Calculated properties

Q: What does GW (G₀W₀@PBE) give for VCoSi [No. 216]?
A: The calculated min. direct gap is 1.698 eV.

Task: estimate the PBEsol result for Sc2Ga2SbN5 [No. 119] (keeping the Sc2Ga2AlN5 lattice).
Answer: average distance from each atom to its closest neighbor 1.976 Å and Sb-site bond length averaged over the 4 nearest neighbours 2.171 Å

Q: What does PET-OMat-S (machine-learned potential) give for VNbN [P3m1]?
A: The formation enthalpy is -0.83 eV per atom.

Q: What does PBE give for Ga2AlN3 [No. 156] ((0001) biaxial strain, ε = +1%)?
A: The calculated E_gap is 2.13 eV.
In experiments on Ga2AlN3 (alloy, P63mc), the band gap is 4.09 eV (film, photoluminescence peak).